DFT results

[PBEsol] ordered Ga0.8Al0.2Bi (space group #8), Ge substituting for Ga (site 1 of 2), substituted fraction x = 1/12: lattice parameter along the a axis = 7.779 Å, b lattice parameter = 22.44 Å, c = 4.496 Å, average bond length at the dopant site (4 nearest neighbors) = 2.784 Å, volumetric strain based on volume per atom = 0.775 %
[PBEsol] rock-salt LiCl (space group Fm-3m): mean atomic volume = 16.5 Å^3/atom; vs measured: volume 17.00 Å³/atom (diffraction)
[revPBE+D3(BJ)] Mg4PbP2As2 (space group #123) (remark: doubtful): DOS within ~0.4 eV of EF = 0.460 states/eV per atom
[PET-OMat-S (machine-learned potential)] Ge2Si (space group #156): mean atomic volume = 22.6 Å^3/atom
[LDA] TaAsCl (space group #160): mean atomic volume = 18.9 Å^3/atom
[LDA] CaF2-type NiSi2, (1 1 0) slab, 5.8 Å thick (remark: doubtful): DOS within ~0.2 eV of EF = 0.509 states/eV per atom
[PBE] FeB-type LaSi, (0 1 0) slab, 4.0 Å thick: CBM depth below vacuum = 2.34 eV
[r2SCAN] beta-NaS, (11-20) slab, 4.5 Å thick: computed Eg (direct) = 2.237 eV
[PBE+D3(BJ)] ordered In0.375Ga0.625Te0.375Se0.625 (space group #156), neutral antisite In on the Ga sublattice (site 2 of 5), 48-site supercell, all Δμ = 0 relative to the elemental phases: formation energy E_f = 0.06 eV
[PBE] AlBNP (space group #156), (11-20) slab, 7.9 Å thick: computed energy band gap = 1.71 eV
[PBE] orthorhombic SrCuO2, (0 0 1) slab, 4.0 Å thick: E_surf = 0.75 J/m²
[PBEsol] Zr4AlPb (space group #187), (11-20) slab, 5.0 Å thick: avg. NN distance rNN = 2.891 Å, vertical distance between the film's topmost and bottommost nuclei = 3.535 Å, shortest nearest-neighbor distance = 2.805 Å
[revPBE+D3(BJ)] ordered Sn0.2Si0.8C (space group #156), neutral Sn vacancy, simulation box of 40 atoms (remark: doubtful: the moment doesn't fit the electron count, so bands are partly filled on this k-mesh): total spin magnetic moment of the cell = 1.113 Bohr magnetons, maximum site-projected spin moment = 0.392 Bohr magnetons
[HSE06@PBE] HfZr3O8 (space group I-42m), neutral Zr interstitial, 24-atom cell: computed maximum bandgap in the neighbourhood of the Fermi energy = 2.926 eV, computed E_gap (HOMO-LUMO) = 1.179 eV
[PBE] Ta2Co (space group #140), Fe substituting for Co, 12.5% Fe doping, -1% biaxial strain in the (001) plane: DOS within ~0.4 eV of EF = 0.947 states/eV per atom
[PBEsol] AuCu3 (space group R-3m), (11-20) surface, 5.4 Å film: E_surf = 1.46 J/m²
[LDA] LaY3Se4 (space group Pm-3m): bulk modulus B0 = 90 GPa
[PBE] L12 MnPt3 (space group Pm-3m): magnetic moment = 1.06 μB per atom; vs measured: saturation moment per atom 1.01 μB
[PBEsol] Sc2CN (space group #123): DOS within ~0.2 eV of EF = 0.438 states/eV per atom, mean Fermi velocity ⟨vF⟩ = 5.276 10⁵ m/s
[LDA] ordered In0.5Al0.5Sb (space group #160): mean atomic volume = 31.1 Å^3/atom
[PET-MAD-S 1.6+D3(BJ) (machine-learned potential)] Bi3SbTe6 (space group #8), 2D sheet, 3-layer: cleavage energy Ecl = 0.34 J/m²
[HSE06] A-type Sc2O3: computed energy band gap = 5.24 eV; vs measured: Sc2O3 (cubic, Ia-3): band gap 6.0 eV
[PBEsol] ordered Mg0.25Cd0.25Zn0.5O (space group #38), (0 1 0) slab, 3.9 Å thick: WF = 5.68 eV
[PET-OMAD-S (machine-learned potential)] Hf3As2S3 (space group #189): mean atomic volume = 19.8 Å^3/atom